Computed values

InO<sub>7</sub>ScSi<sub>2</sub> (C2, No. 5), Zn<sub>In</sub>, 1 of 4 replaced / GGA-PBE (remark: doubtful: it includes the strain energy of another functional's geometry) / energy of substitution: 2.36 eV
F<sub>4</sub>MgNi (Cmmm, No. 65) / GGA-PBE / enthalpy of formation: -2.59 eV atom⁻¹
NbSe<sub>4</sub>W (P-6m2, No. 187), neutral V<sub>W</sub>, 24 atoms per supercell / GFN1-xTB (tight binding) / density of states within about 0.4 eV of the Fermi energy: 0.895 states/eV per atom
AuHf<sub>2</sub> (I4/mmm, No. 139), (001) surface, 17.3 Å thick / r²SCAN / density of states within about 0.2 eV of the Fermi energy: 1.006 states/eV per atom
PtSn<sub>4</sub> (Ccce, No. 68) / GGA-PBE / enthalpy of formation: -0.20 eV atom⁻¹
Hf6C5 (C2/m) / DFT-LDA / density of states within about 0.4 eV of the Fermi energy: 0.232 states/eV per atom
CoFe (Cmmm, No. 65) / GGA-PBE / lattice parameter a: 2.825 Å / unit cell dimension b: 4.035 Å / unit cell dimension c: 3.997 Å / volumetric mass density: 8.366 g/cm^3 / average nearest-neighbour interatomic distance: 2.447 Å / separation of the closest pair of atoms: 2.447 Å; vs lab value: CoFe (wairauite, Pm-3m): density 8.23 g/cm³ (calculated from X-ray cell)
Os (P6<sub>3</sub>/mmc, No. 194), (10-10) surface, 7.1 Å thick / r²SCAN / density of states within about 0.2 eV of the Fermi energy: 1.128 states/eV per atom
Ga<sub>2</sub>S<sub>2</sub>Te (I4<sub>1</sub>md, No. 109), (100) surface, 14.5 Å thick / GGA-PBE / E<sub>vac</sub> − E<sub>CBM</sub>: 3.51 eV
As<sub>3</sub>Ga<sub>2</sub>In (Imm2, No. 44), (100) surface, 6.1 Å thick / GGA-PBEsol / valence band maximum below the vacuum level: 4.99 eV
HfN<sub>4</sub>NbTi<sub>2</sub> (P3m1, No. 156), neutral Hf<sub>Ti</sub> (site 2 of 2), 32-atom cell, μ<sub>i</sub> = μ<sub>i</sub>(pure element) / PET-OMat-S (machine-learned potential) / formation energy E<sub>f</sub>: -0.17 eV
ordered CdAs<sub>0.5</sub>P<sub>1.5</sub> (C2, No. 5), neutral V<sub>Cd</sub>, 24-atom cell, μ<sub>i</sub> = μ<sub>i</sub>(pure element) / r²SCAN (remark: doubtful: it includes the strain energy of another functional's geometry) / formation energy E<sub>f</sub>: 2.62 eV
NbO<sub>5</sub>V (Pmc2<sub>1</sub>, No. 26) / vdW-DF2 (remark: doubtful: it relaxed to a cell whose proportions differ from the given one's by over 8%) / enthalpy of formation: -2.72 eV atom⁻¹
BeP<sub>2</sub>Sn (I-42d, No. 122), (110) surface, 5.7 Å thick / SevenNet-0 (machine-learned potential) / surface energy γ: 0.71 J/m²
Al<sub>9</sub>MoNbTaTi<sub>4</sub> (Pmmm, No. 47) / MACE-MPA-0 (machine-learned potential) / enthalpy of formation: -0.36 eV atom⁻¹
CaMgSi (Pnma), (001) surface, 4.1 Å film / DFT-LDA / theoretical lowest direct band-gap energy E<sub>dir</sub>: 0.460 eV; vs lab value: bulk CaMgSi (Pnma): band gap 0.26 eV (photoemission)
LaNi2As2 (P4/nmm), (100) surface, 8.4 Å film / MACE-MPA-0 (machine-learned potential) / surface energy γ: 0.92 J/m²
Ta, (110) film, thickness ~9 Å, Ti replacing the outermost Ta atoms / GGA-PBEsol / magnetic moment: 0.48 Bohr magnetons per atom
Ba2SrTi3O9 (Pmm2) / GGA-PBE / lattice parameter a: 3.974 Å / unit cell dimension b: 11.92 Å / unit cell dimension c: 4.147 Å
ordered Hf<sub>0.75</sub>Zr<sub>0.25</sub>O<sub>2</sub> (I-42m, No. 121), neutral V<sub>O</sub> (next to 1 Hf and 1 Zr), 24-atom cell, μ<sub>i</sub> = μ<sub>i</sub>(pure element) / DFT-LDA (remark: doubtful: it includes the strain energy of another functional's geometry) / formation energy E<sub>f</sub>: 6.93 eV
SeTe (P4/mmm, No. 123), (110) surface, 17.2 Å thick / optB88-vdW (remark: doubtful) / density of states within about 0.2 eV of the Fermi energy: 0.662 states/eV per atom
FeB-type HfSi, (100) surface, 3.4 Å thick / GGA-PBEsol / density of states within about 0.2 eV of the Fermi energy: 0.927 states/eV per atom
ordered Ta<sub>0.25</sub>Nb<sub>0.75</sub>N (Pmm2, No. 25), neutral N<sub>i</sub>, 32-atom cell, μ<sub>i</sub> = μ<sub>i</sub>(pure element) / DFT-LDA / formation energy E<sub>f</sub>: 4.02 eV
Se<sub>2</sub>SnZn (R3m, No. 160), sheet, 3 monolayers / PBE+D3(BJ) / cleaving energy: 0.44 J/m²